First-principles data

In experiments on NaBeAs (P63/mmc), the volume is 18.85 Å³/atom (diffraction). At the LDA level, NaBeAs (P6_3/mmc) shows an atomic volume of 17.7 Å³/atom. At the r2SCAN level, SnSi2 (P3m1) (+3.6% biaxial strain in the (0001) plane) shows an atomic volume of 26.1 Å³/atom. According to HSEsol, Ti4NbCo (P4/mmm) has an atomic volume of 15.7 Å³/atom. At the PET-OMat-S+D3(BJ) (machine-learned potential) level, Al3As3Si3SeS2 (P31m) shows an atomic volume of 22.3 Å³/atom. At the PBEsol level, PrIrPt (Imma) shows an atomic volume of 18.1 Å³/atom. According to HISS+SOC, NbP2 (C2/m) (+1.2% uniaxial strain along [010]) has an atomic volume of 15.8 Å³/atom. According to optPBE-vdW, Zr3S3SeTe2 (Cm) (+1.5% biaxial strain parallel to (001)) has an atomic volume of 28.0 Å³/atom. According to rev-vdW-DF2, CaMgBiCl (R-3m) has an atomic volume of 28.0 Å³/atom.